According to PBEsol, monoclinic Li2CdSiTe2Se2 in No. 5 has an average ε∞ of 6.862 and a static refractive index n(0) averaged over directions of 2.619. When NaH3Si2O6 (Fdd2) is measured, the refractive index is 1.494 (at 589 nm, least principal value). At the AK13 level, orthorhombic NaH3Si2O6 in No. 43 shows an average ε∞ of 2.144 and a static refractive index n(0) averaged over directions of 1.464. According to PBEsol, tetragonal CsRb3Te2Cl8Br4 in No. 115 has an average ε∞ of 3.675, a static refractive index n(0) averaged over directions of 1.917 and a refractive index difference ne − no of 0.112. According to PBEsol, monoclinic Ca3SnPb2Hg3O6Cl6 in No. 8 has an average ε∞ of 4.739 and a static refractive index n(0) averaged over directions of 2.177. According to SG4, cubic K2NaGaH6 in No. 225 has an average ε∞ of 3.770, a static refractive index n(0) averaged over directions of 1.942 and a refractive index difference ne − no of 0.000. At the HLE16 level, tetragonal Tl2ZnF4 in No. 139 shows an average ε∞ of 2.558, a static refractive index n(0) averaged over directions of 1.599 and a refractive index difference ne − no of -0.011. At the PBEsol level, tetragonal MgTl2ZnF6 in No. 123 shows an average ε∞ of 3.389 and a static refractive index n(0) averaged over directions of 1.841. At the AK13 level, tetragonal ScNbO4 in No. 88 shows an average ε∞ of 5.284, a static refractive index n(0) averaged over directions of 2.299 and a refractive index difference ne − no of -0.134. According to PBEsol, triclinic Mg2AlGa3S4Se4 in No. 1 has an average ε∞ of 5.905 and a static refractive index n(0) averaged over directions of 2.430. At the SOGGA level, cubic Na2LiCoH6 in No. 225 shows an average ε∞ of 4.341, a static refractive index n(0) averaged over directions of 2.083 and a refractive index difference ne − no of 0.000. According to LDA, trigonal NaLiZnTe2 in No. 156 (remark: doubtful) has an average ε∞ of 7.301 and a static refractive index n(0) averaged over directions of 2.702. According to PBEsol, orthorhombic RaAg2SiSe4 in No. 23 (remark: doubtful) has an average ε∞ of 7.555 and a static refractive index n(0) averaged over directions of 2.749. According to EV93, trigonal In2Ga4P5As in No. 156 (remark: doubtful) has an average ε∞ of 9.749 and a static refractive index n(0) averaged over directions of 3.122. At the r2SCAN level, Ga4Al2As3P3 in C2 shows an average ε∞ of 9.418 and a static refractive index n(0) averaged over directions of 3.069. According to LDA, orthorhombic RaPdO2 in No. 63 (remark: doubtful) has an average ε∞ of 5.519 and a static refractive index n(0) averaged over directions of 2.349. According to r2SCAN, orthorhombic La4H3FCl8 in No. 44 has an average ε∞ of 3.396 and a static refractive index n(0) averaged over directions of 1.843. According to PBEsol, monoclinic Y4Si3GeO14 in No. 4 has an average ε∞ of 3.567 and a static refractive index n(0) averaged over directions of 1.889. According to PBEsol, tetragonal K3CdH5 in No. 140 has an average ε∞ of 3.200, a static refractive index n(0) averaged over directions of 1.789 and a refractive index difference ne − no of 0.025. According to EV93, monoclinic Mg2AlGa3O8 in No. 8 has an average ε∞ of 3.449 and a static refractive index n(0) averaged over directions of 1.857. According to AM05, rhombohedral Al2B5N7 in No. 160 has an average ε∞ of 4.833 and a static refractive index n(0) averaged over directions of 2.199. At the PBEsol level, cubic Cu3InTiSe4 in No. 215 (remark: doubtful) shows an average ε∞ of 10.69 and a static refractive index n(0) averaged over directions of 3.269. According to PBEsol, Ca2BiPO6 in Cmc21 has an average ε∞ of 3.662 and a static refractive index n(0) averaged over directions of 1.914. According to PBEsol, cubic KHgTlTe in No. 216 (remark: doubtful) has an average ε∞ of 13.19 and a static refractive index n(0) averaged over directions of 3.631. At the EV93 level, rhombohedral SrZnO2 in No. 166 shows an average ε∞ of 3.181, a static refractive index n(0) averaged over directions of 1.784 and a refractive index difference ne − no of 0.161. According to PBEsol, rhombohedral Mg2InSbO6 in No. 146 has an average ε∞ of 4.138 and a static refractive index n(0) averaged over directions of 2.034. At the PBEsol level, NaLi2Rh3S6 in R-3 (remark: doubtful) shows an average ε∞ of 12.94 and a static refractive index n(0) averaged over directions of 3.598. At the PBEsol level, trigonal RbNaPtC6N6 in No. 149 shows an average ε∞ of 2.375, a static refractive index n(0) averaged over directions of 1.541 and a refractive index difference ne − no of 0.028. In experiments on YF3 (Pnma), the electronic permittivity is 2.397 (along b, 295 K, polarized infrared reflectance) and the refractive index is 1.46 (at 2500 nm). According to PBEsol, cubic YF3 in No. 221 has an average ε∞ of 1.984, a static refractive index n(0) averaged over directions of 1.409 and a refractive index difference ne − no of 0.000. According to r2SCAN, monoclinic LiNb3O8 in No. 14 has an average ε∞ of 5.161 and a static refractive index n(0) averaged over directions of 2.272. According to PBEsol, tetragonal Mg2AuGaSe4 in No. 121 (remark: doubtful) has an average ε∞ of 7.961 and a static refractive index n(0) averaged over directions of 2.821. At the PBEsol level, trigonal Li2TeF6 in No. 162 shows an average ε∞ of 2.737, a static refractive index n(0) averaged over directions of 1.655 and a refractive index difference ne − no of 0.004. According to r2SCAN+D3(BJ), rhombohedral BaB2GeO6 in No. 148 has an average ε∞ of 3.102 and a static refractive index n(0) averaged over directions of 1.761.